| crystal | symmetry | system | method | remark | result | observed |
|---|---|---|---|---|---|---|
| Ga8In7VSb16 | I-42m | - | r2SCAN+rVV10 | - | theoretical density 5.60 g/cm³; ΔE vs. competing phases 55 meV/atom; cohesive energy per atom 3.04 eV/atom | - |
| B2 NiSi | Pm-3m | (111) surface, no spin | r²SCAN | - | vacuum work function 4.7 eV | NiSi (Pnma): work function 4.82 eV |
| SnHf3O8 | P2 | - | r²SCAN | - | theoretical density 8.91 g/cm³; ΔE vs. competing phases 37 meV/atom; cohesive energy per atom 7.05 eV/atom | - |
| BeZrSi | P63/mmc | (10-12) surface plane | r²SCAN | on (10−12), next to Zr | H2 dissociation barrier relative to the adsorbed molecule at the r2SCAN level 0.15 eV | - |
| AlZn3Zr2 | R-3m | (11-23) surface plane | r²SCAN | - | surface energy γ 1.8 J m-2 | - |
| Al3AgLa2 | R-3m | - | r²SCAN | - | theoretical density 5.78 g/cm³; ΔE vs. competing phases 6 meV/atom; cohesive energy per atom 4.07 eV/atom; N(EF) 0.54 per eV per atom | - |
| Nb2Mg3O8 | C2/c | - | r²SCAN | - | theoretical density 4.48 g/cm³; ΔE vs. competing phases 6 meV/atom; cohesive energy per atom 6.12 eV/atom | - |
| Nb18Si6C5S | C2/m | NSP calculation | r²SCAN | - | volume 15 Å^3/atom | - |
| Fe14MnSi | Cmmm | double counting: fixed, kelvin: 600 | r2SCAN+DMFT at 600 K with a fixed double counting, paramagnetic | - | gap in the paramagnetic DMFT spectral function 0.0 eV; maximum DMFT instantaneous local moment √⟨m_z²⟩ 3.05 μ_B | - |
| Sn15Ca16SbO48 | P-1 | - | r2SCANh | - | ΔEf -2.5 eV/atom | - |
| Tc4YP2 | Cmmm | - | r²SCAN | - | volume 16 Å^3/atom | - |
| Cu4Ag3 | I4/mmm | (001) surface | the study of adsorption in HSE06 (starting from r2SCAN's structures) | - | HSE06 adsorption energy of COOH 0.25 eV | - |
| ordered BeGeAs1.5P0.5 | C2 | - | r²SCAN | - | modulus of rigidity 61 GPa; Young's modulus 147 GPa | - |
| Ta2S | Pbcm | - | LDA | - | theoretical density 13.00 g/cm³; ΔE vs. competing phases 11 meV/atom; N(EF) 0.38 per eV per atom | - |
| CuGeO3 | P-1 | - | r2SCAN+U+rVV10 | - | volume 10 Å^3/atom | CuGeO3 (Pmma): volume 11.95 Å³/atom (diffraction) |
| Cu2Nb3 | I4/mmm | (112) surface plane | r²SCAN | - | vacuum work function 4.1 eV | - |